Task: estimate the HSE12 result for SnAg₂GeAs₂ (P1).
Answer: theoretical E_gap 0.00 eV

Task: estimate the HSE06 result for In2Ga3N5 (I-4m2).
Answer: theoretical E_gap 1.57 eV
In the lab, In2Ga3N5 (alloy, P63mc) shows a band gap of 2.05 eV (film, optical transmission).

Task: estimate the mBJ result for delafossite AgAlO2 (R-3m).
Answer: theoretical E_gap 2.28 eV
Experimentally, AgAlO2 (R-3m) has a band gap of 3.2 eV (3-layer polytype, powder, diffuse reflectance).

Task: estimate the DSH result for indium sulphide (I4₁md).
Answer: theoretical E_gap 3.76 eV
In the lab, In2S3 (I41/amd) shows a band gap of 2.1 eV.

Task: estimate the MN15 result for potassium fluoroselenite (P2₁/m) (+1.6% strain along the [100] axis, no transverse cell relaxation).
Answer: theoretical E_gap 7.20 eV

Task: estimate the LDA result for KPH₂ (Imm2).
Answer: theoretical E_gap 1.78 eV

Q: What does HSE06 give for V2Mo (Fmmm)?
A: The theoretical E_gap is 0.00 eV.

Task: estimate the PBEsol result for W₅Ta (P1̄).
Answer: theoretical E_gap 0.00 eV

Task: estimate the HSE06 result for HfZnCu₂Se₄ (I4̄2m).
Answer: theoretical E_gap 1.99 eV

Task: estimate the DD-r2SCANH result for Mg2Cd3ZnS6 (P-4m2).
Answer: theoretical E_gap 3.62 eV

Task: estimate the r²SCAN result for ScZrGa4 (F-43m).
Answer: theoretical E_gap 0.00 eV

Q: What does PBEsol+D3(BJ) give for Ga₂AsSb (Cm)?
A: The theoretical E_gap is 0.00 eV.
In experiments on GaAs0.5Sb0.5 (alloy, F-43m), the band gap is 0.81 eV.

Task: estimate the HSE06 result for AgLi₃Si₂O₆ (P2₁).
Answer: theoretical E_gap 3.82 eV

Task: estimate the r²SCAN result for Mo₂SSe₂Te (Pm) (-2% (001) biaxial strain).
Answer: theoretical E_gap 1.05 eV

Q: What does HSE06 give for anatase-type zirconium oxide (+2.4% (110) biaxial strain)?
A: The theoretical E_gap is 5.55 eV.
When unstrained ZrO2 (phase not stated) is measured, the band gap is 5.6 eV.

Task: estimate the HSE06 result for SrAl2PtPb (Fmm2).
Answer: theoretical E_gap 0.00 eV